DFT results

| Formula | Space group | System | Functional | Hole effective mass m_h* harmonically averaged over directions [mₑ] | lab value |
|---|---|---|---|---|---|
| orthorhombic CsPbBr3 | Pnma | -1% uniaxial strain along [100] | PBE | 1.568 | unstrained CsPbBr3 (Pnma): hole mass 0.26 m_e (angle-resolved photoelectron spectroscopy) |